Q: What does v2-sregTM give for Co5 Ge6 Ni1 Zr1 (Cmm2, No. 35) (+1% biaxial strain parallel to (010))?
A: The calculated electronic band gap is 0.0 eV.

Task: estimate the PBEsol+DMFT result for CaMnAs (P4/nmm) (at 4.5 GPa).
Answer: calculated electronic band gap 0.0 eV

Task: estimate the HSE06 result for C1 Te2 (P63/mmc, No. 194).
Answer: calculated electronic band gap 0.0 eV

Task: estimate the PBEsol result for Al2 Ni1 Rh1 (Pmma, No. 51).
Answer: calculated electronic band gap 0.0 eV

Task: estimate the PBEsol result for InSc3O6 (Cm).
Answer: calculated electronic band gap 3.5 eV

Task: estimate the LDA result for As4 Cd2 Ge1 Sn1 (Aem2, No. 39).
Answer: calculated electronic band gap 0.0 eV

Task: estimate the DSH result for InVO4 (Cmcm).
Answer: calculated electronic band gap 6.4 eV

Task: estimate the HSE06 result for Mg1 Pb3 Se6 Sn2 (P3m1, No. 156).
Answer: calculated electronic band gap 0.3 eV

Q: What does LDA give for Mn1 Pd1 S2 (R-3m, No. 166)?
A: The calculated electronic band gap is 0.0 eV.

Q: What does PBEsol give for Ge2 Ir1 Ni1 (P21/c, No. 14) (-1.5% biaxial strain parallel to (001))?
A: The calculated electronic band gap is 0.0 eV.

Task: estimate the TASK result for Hg3S2Se (R3m) (remark: doubtful: so small a gap may close between the k-points).
Answer: calculated electronic band gap 0.0 eV

Task: estimate the HSE06 result for Ba5 Sn1 (P4/mmm, No. 123).
Answer: calculated electronic band gap 0.0 eV

Task: estimate the PBEsol result for Al3 In2 Sb7 Sc2 (Cm, No. 8).
Answer: calculated electronic band gap 0.0 eV

Task: estimate the PBEsol result for Ba1 O6 Rh1 Sc1 (P-31c, No. 163) (-3% biaxial strain parallel to (0001)).
Answer: calculated electronic band gap 0.0 eV

Q: What does HSE06 give for As1 Ga5 S3 Sb2 (Pmm2, No. 25)?
A: The calculated electronic band gap is 0.9 eV.

Task: estimate the LAK result for Al4 Co1 Ni2 Zr1 (P4/mmm, No. 123) (using the TiCoNi2Al4 cell parameters).
Answer: calculated electronic band gap 0.0 eV

Q: What does LDA give for Al2 As5 Ga1 In2 (I-4m2, No. 119) (using the In2GaAl2Sb5 cell parameters)?
A: The calculated electronic band gap is 0.0 eV.

Q: What does HSE06 give for Al3 As1 Sb2 (Cm, No. 8) (using the Ga3AsSb2 cell parameters)?
A: The calculated electronic band gap is 0.0 eV.

Q: What does MN12-SX give for 2H-WTe2 (P63/mmc) (-1.5% uniaxial strain along [11-20])?
A: The calculated electronic band gap is 1.2 eV.
Experiment gives WTe2 (1T' monolayer, Pmn21) a band gap of 0.06 eV (monolayer, film, doped, ARPES).

Task: estimate the r2SCAN+rVV10 result for Br2 Cu1 Fe1 I2 (C2, No. 5).
Answer: calculated electronic band gap 0.8 eV

Task: estimate the HSE06 result for Al1 Ca1 Cu2 (R-3m, No. 166) (using the BaCu2Al cell parameters).
Answer: calculated electronic band gap 0.0 eV

Q: What does TPSS give for Ga5Al3Bi8 (Amm2) (on the lattice of Ga5Al3Sb8)?
A: The calculated electronic band gap is 0.0 eV.

Task: estimate the HISS result for C1 S2 (Cmce, No. 64).
Answer: calculated electronic band gap 4.6 eV

Task: estimate the r2SCAN result for MnB2 (R-3m).
Answer: calculated electronic band gap 0.0 eV
As measured, MnB2 (P6/mmm) has a band gap of 0 eV (a metal, no gap).

Task: estimate the optB88-vdW result for Pb1 Se1 Sn1 Te1 (Pmm2, No. 25) (uniaxial strain ∥ [100]: -1.5%).
Answer: calculated electronic band gap 0.0 eV

Q: What does PBEsol+DMFT give for Cu3 Fe1 Ni3 (I4mm, No. 107)?
A: The calculated electronic band gap is 0.0 eV.

Task: estimate the LDA result for Hf2 S2 Se8 Sn3 (P3m1, No. 156) (+4.5% biaxial strain parallel to (0001)).
Answer: calculated electronic band gap 0.5 eV

Q: What does HSE06 give for Nb3Mo2Ru5 (P4/mmm)?
A: The calculated electronic band gap is 0.0 eV.

Q: What does vdW-DF-C09 give for C12H20CoN2O12 (C2/m, No. 12) (under 1 GPa)?
A: The calculated electronic band gap is 0.3 eV.

Task: estimate the PBEsol result for NbMo8 (I4/mmm).
Answer: calculated electronic band gap 0.0 eV

Task: estimate the HSE06 result for S1 Si1 Zn1 (P3m1, No. 156).
Answer: calculated electronic band gap 0.0 eV

Q: What does HSE06 give for Cl4 Li1 Lu1 (I41/a, No. 88)?
A: The calculated electronic band gap is 6.2 eV.